Computed values

Li2SrSnS4 (I-42m), +1.2% uniaxial strain along [100]
functional: PBE+D3(BJ)
calculated smallest direct gap: 2.296 eV
measured: unstrained Li2SrSnS4 (I-42m): band gap 3.1 eV (powder, optical absorption edge)

HfTiNi2Sn2 (Pmn21), +4.5% biaxial strain in the (100) plane
functional: HSE03
remark: doubtful: the gap is so narrow that the bands may be crossed or inverted
calculated smallest direct gap: 0.090 eV

BaPbSn₂O₆ (I4mm, tetragonal), at the lattice parameters of BaPbTi₂O₆
functional: HSE06
calculated smallest direct gap: 4.283 eV

SnSi7 (Cm), on the lattice of GeSi7
functional: HSE06
remark: doubtful: the step to a band edge, which was taken from another method's bands, may not hold here
calculated smallest direct gap: 0.922 eV

WMoSeTe₃ (P3m1, trigonal)
functional: revPBE
calculated smallest direct gap: 0.682 eV

B4 zinc monoxide, +2% uniaxial deformation along [1-100], cell otherwise fixed
functional: HSE06@PBE
calculated smallest direct gap: 2.615 eV
measured: unstrained ZnO (P63mc): band gap 3.37 eV (300 K)

NaLuO₂ (I4₁/amd, tetragonal)
functional: optB88-vdW
calculated smallest direct gap: 3.982 eV

Suzuki-type Na₆CdCl₈
functional: PBEsol
calculated smallest direct gap: 4.148 eV

hafnium(IV) silicate (HfSiO₄) (Pmma, orthorhombic)
functional: r²SCAN
calculated smallest direct gap: 4.837 eV

zinc-blende yttrium(III) nitride
functional: GW (G0W0 from PBE)
calculated smallest direct gap: 2.928 eV
measured: YN (Fm-3m): smallest direct gap 1.45 eV (powder, optical absorption edge)

Pb₂SSe (R-3m, rhombohedral), P = 2 GPa
functional: optB86b-vdW
calculated smallest direct gap: 0.335 eV
measured: PbS0.5Se0.5 (alloy, Fm-3m) at ambient pressure: band gap 0.33 eV (300 K)

HfPtS₄ (P2/m, monoclinic), under biaxial strain of +2.4% in the (100) plane, other dimensions fixed
functional: LDA
calculated smallest direct gap: 0.840 eV